Computed values

monoclinic Al2InGaTeSe3 (Cm, #8)
functional: r2SCAN+D3(BJ)-ATM
volume: 27.7 A^3/atom

orthorhombic NaLaZr2O6 (Cmmm, #65)
functional: MACE-MPA-0 (machine-learned potential)
volume: 13.9 A^3/atom

monoclinic AlIn2BN4 (Cm, #8)
functional: PET-OMat-S (machine-learned potential)
volume: 11.8 A^3/atom

brannerite-type CdV2O6
functional: GGA-PBEsol
volume: 11.8 A^3/atom
lab value: volume = 12.01 Å³/atom (diffraction)

β-Ga2O3 (C2/m, #12)
functional: GGA-PBEsol
volume: 10.6 A^3/atom
lab value: volume = 10.44 Å³/atom (273 K, diffraction)

monoclinic V2MoO8 (Cm, #8)
functional: r2SCAN+rVV10
volume: 12.9 A^3/atom
lab value: V2MoO8 (Cmm2): volume = 13.18 Å³/atom (diffraction)

rhombohedral SbVC2 (R3m, #160)
functional: PBE+D3(BJ)
volume: 16.0 A^3/atom

CuRh3 (Pm-3m)
functional: GGA-PBE
volume: 13.8 A^3/atom

orthorhombic Na2ZnGeO4 (C2221, #20)
functional: SevenNet-0 (machine-learned potential)
volume: 14.1 A^3/atom
lab value: Na2ZnGeO4 (Pc): volume = 13.26 Å³/atom (diffraction)

tetragonal CoNiSi4 (P4/mmm, #123)
functional: PET-OMat-S (machine-learned potential)
volume: 12.9 A^3/atom

trigonal Zn2PBr (P3m1, #156)
functional: r2SCAN+D3(BJ)
volume: 23.3 A^3/atom

monoclinic TiIrBr6 (C2/c, #15)
functional: rev-vdW-DF2
volume: 26.7 A^3/atom

monoclinic Ti3Co2NiGeSi2 (Pm, #6)
functional: GGA-PBE
volume: 13.3 A^3/atom

rhombohedral HgGeSb2 (R3m, #160)
functional: MACE-MPA-0 (machine-learned potential)
volume: 33.4 A^3/atom

monoclinic HfZrSeS5 (Pm, #6)
functional: SevenNet-l3i5+D3(BJ) (machine-learned potential)
volume: 20.7 A^3/atom

tetragonal CuBi2 (I4/mcm, #140)
functional: GGA-PBEsol
volume: 23.3 A^3/atom